Computed values

Compound	Symmetry	System	lab value	Theory	Remark	Result
In3Al2Sb5	I-4m2, No. 119	-	-	LAK	-	hole mass (harmonic mean over directions) 0.091 m_e
LaLuTi2O6	I-42m, No. 121	-	-	DFT (r2SCAN)	-	volume 12 Å³/atom
BaPbSn2O6	P4/mmm, No. 123	at 5 GPa	-	DFT (PBEsol)	-	change in volume -2.933 %
In2GaSb2Bi	Imm2, No. 44	-	-	DFT (PBEsol)	-	calculated band gap 0.0 eV
TiSi4C5	R3m, No. 160	-	-	SevenNet-l3i5+D3(BJ) (machine-learned potential)	-	volume 11 Å³/atom
Heusler MnNi2Sn	Fm-3m	+2% uniaxial strain along [110]	unstrained MnNi2Sn (Fm-3m): saturation moment per atom 1.002 μB (low-temperature magnetization)	DFT (PBEsol)	-	magnetic moment 1.0 μB/atom
MgNi2O3	P-3m1, No. 164	biaxially strained by -3% in the (0001) plane	-	PBEsol0	-	magnetic moment 0.7 μB/atom
HfSeTe	-	free-standing 2D crystal, biaxial strain ε∥ = +3.6%	-	DFT (PBE)	without LO-TO splitting	highest zone-center phonon 187 cm-1
LiCoSc2	Fm-3m, No. 225	-	-	WC	doubtful: differences from other cells or methods may come from unequal k-meshes, smearings or other settings; without LO-TO splitting	highest zone-center phonon 418 cm-1
PtFe	Pm-3m	-	PtFe (P4/mmm): volume 13.70 Å³/atom (diffraction)	DFT (PBE)	not the ground state	volume 14 Å³/atom
Fe3PtNi8	C2/m, No. 12	-	-	WC	-	density of states within about 0.4 eV of the Fermi level 0.879 states/eV per atom; spin polarisation near the Fermi level -54.85 %; largest spin moment on one atom 2.903 μB
SnSi4C5	P3m1, No. 156	-	-	DFT (PBEsol)	-	elastic constant C13 61.97 GPa; elastic constant C33 489.3 GPa; elastic constant C44 126.0 GPa
Bi2ScAlO6	P4/mmm, No. 123	-	-	SevenNet-l3i5 (machine-learned potential)	-	volume 12 Å³/atom
HfZr2TiO8	Cmm2, No. 35	biaxially strained by +2.4% in the (001) plane	-	DFT (PBE)	-	energy relative to the unstrained cell 13.35 meV/atom; mean in-plane stress, positive in tension 7.188 GPa
Bi2Te3	R-3m	-	shear modulus 18 GPa (polycrystal, 300 K, resonant ultrasound), Young's modulus 32 GPa, C11 68.47 GPa (single crystal, 300 K, sound velocity), C12 21.8 GPa (280 K, ultrasound), C13 27.04 GPa (single crystal, 300 K)	PBE+D3(BJ)	-	shear modulus (Hill average) 23.54 GPa; Young's modulus (Hill average) 58.65 GPa; elastic constant C11 75.22 GPa; elastic constant C12 18.25 GPa; elastic constant C13 27.73 GPa
FeCo3	Cmmm	-2.4% biaxial strain in the (001) plane	-	DFT (PBEsol)	-	mean Fermi velocity 3.045 10⁵ m/s; largest spin moment on one atom 2.448 μB; energy relative to the unstrained cell 18.16 meV/atom; mean in-plane stress, positive in tension -11.36 GPa
Hf2ZrCr2N5	R3m, No. 160	biaxially strained by +1% in the (0001) plane	-	TPSS	-	magnetic moment 0.5 μB/atom
CoZnO2	P-4m2	-	-	AM05	-	magnetic moment 0.0 μB/atom
Ba2LaSbO6	R-3, No. 148	-	-	hybrid DFT (HSE06)	-	calculated smallest direct gap 5.493 eV
PtAgCuAl	Pmmm, No. 47	at 3 GPa	-	DFT (PBEsol)	-	volume 14 Å³/atom
Ru2GaP	P2_1, No. 4	-	-	DFT (PBE)	-	density 8.995 g/cm³; mean distance to the nearest neighbour 2.357 Å; lattice constant a 4.780 Å; lattice constant b 4.825 Å; lattice constant c 4.864 Å; β of the conventional cell 94.57 °
Y2ScInN4	R-3m, No. 166	-	-	DFT (r2SCAN)	-	bulk modulus 181 GPa
GaAl2BN4	Cm, No. 8	-	-	optB88-vdW	doubtful: it includes the strain energy of another functional's geometry	formation energy -0.8 eV/atom
tetragonal perovskite PbTiO3	-	-	-	GW (G₀W₀@PBE)	-	calculated smallest direct gap 3.824 eV
Hg2SSe	P-4m2, No. 115	biaxially strained by +1% in the (001) plane	-	revPBE	-	calculated band gap 0.0 eV
Zn2GeSiN4	Pc, No. 7	biaxially strained by +0.75% in the (001) plane	-	DFT (PBEsol)	-	electron effective mass 0.25 m_e
In2GaAlP4	R3m, No. 160	-	-	DFT (PBEsol)	-	electron effective mass 0.10 m_e
SnSi2O6	C2, No. 5	-	-	SevenNet-l3i5+D3(BJ) (machine-learned potential)	-	volume 14 Å³/atom
LaB6	Pm-3m, No. 221	-	formation enthalpy -400.4 kJ/mol, or -0.5928 eV/atom (298 K, solution calorimetry in Pt)	PET-MAD-S 1.6 (machine-learned potential)	-	formation energy -0.6 eV/atom
HgCd4Te5	I-4	-	-	DFT (PBE)	-	electron effective mass 0.04 m_e
InGaSb2	P3m1, No. 156	using the InAlSb2 cell parameters	-	DFT (PBE)	-	shear modulus (Hill average) 22.50 GPa; Young's modulus (Hill average) 56.87 GPa; elastic constant C11 71.60 GPa; elastic constant C12 27.12 GPa; elastic constant C13 19.07 GPa; elastic constant C33 87.51 GPa
Mn	Im-3m, No. 229	-	Mn (I-43m): volume 12.20 Å³/atom (diffraction)	DFT (PBEsol)	not the ground state	volume 10 Å³/atom